We ran r2SCAN+rVV10 on HfRu2Te6 (space group Pnnm, no. 58) and found that its ρ is 8.45 g/cm^3, its energy relative to competing phases is 173 meV per atom, its cohesive energy is 4.33 eV/atom and its total density of states (TDOS) at EF is 0.44 per eV per atom.

We ran r2SCAN+rVV10 on BiAl3Te6 (space group P2_1/c, no. 14) and found that its enthalpy of formation is -0.47 eV/atom.

We ran r2SCAN+rVV10 on Ag3AlP2 (space group P1) and found that its ρ is 6.12 g/cm^3, its energy relative to competing phases is 72 meV per atom, its cohesive energy is 3.57 eV/atom and its total density of states (TDOS) at EF is 0.15 per eV per atom.

We ran PET-MAD, harmonic, on a structure that the potential relaxed and DFT didn't on Y2Mg4C3Se (space group P-3m1, no. 164) (at: M) and found that its lowest zone-center optical phonon frequency (MLIP, imaginary shown as negative) is 97 1/cm, its ω_max(Γ) (MLIP, no LO-TO splitting) is 529 1/cm, its lowest vibrational wavenumber among modes that double the unit cell (machine-learned force field, negative when imaginary) is 58 1/cm, its largest imaginary phonon frequency from a machine-learning potential (given as negative, 0 if none) is 0 1/cm, its phonon ω_max (MLIP) is 564 1/cm and its first moment of the normalised phonon DOS from a machine-learned potential is 298 1/cm.

We ran r²SCAN on Ag2Zn3O4 (space group P-42m, no. 111) and found that its ρ is 6.49 g/cm^3, its energy relative to competing phases is 27 meV per atom and its cohesive energy is 3.50 eV/atom.

We ran r²SCAN on Cu4TaO4 (space group P2_1/c, no. 14) and found that its volume per atom is 12.6 Å^3/atom.

When PtGe3 (space group Cmcm, no. 63) is calculated with r²SCAN, the ρ is 9.37 g/cm^3, the energy relative to competing phases is 355 meV per atom, the cohesive energy is 4.23 eV/atom and the total density of states (TDOS) at EF is 0.54 per eV per atom.

We ran HSE06 on HgZn3Se4 (space group I-42m, no. 121) and found that its computed bandgap energy is 1.67 eV.

When Na8ZnMn2O3F8 (space group Cm, no. 8) is calculated with r2SCAN+U, the spin-spiral stabilization energy relative to the most stable collinear configuration is 0.0 meV per magnetic atom, the angular deviation δθ from collinearity for the nearest twisted spin pair in the magnetic spiral is 0.00 deg and the spin-spiral rotation angle per unit length is 0 ° per nm.

When CrP2N5 (space group P21/c) is calculated with HSE06+D3, the enthalpy of formation is -0.51 eV/atom.

We ran r2SCAN+rVV10 on ZnSc2O3(TeO3) (space group P2_1/c, no. 14) (no spin) and found that its ρ is 5.09 g/cm^3 and its cohesive energy is 5.56 eV/atom.

In the lab, V3O5 (C2/c) shows a volume of 10.17 Å³/atom (diffraction). When V3O5 (space group Cmcm, no. 63) is calculated with r2SCAN+U, the volume per atom is 11.2 Å^3/atom.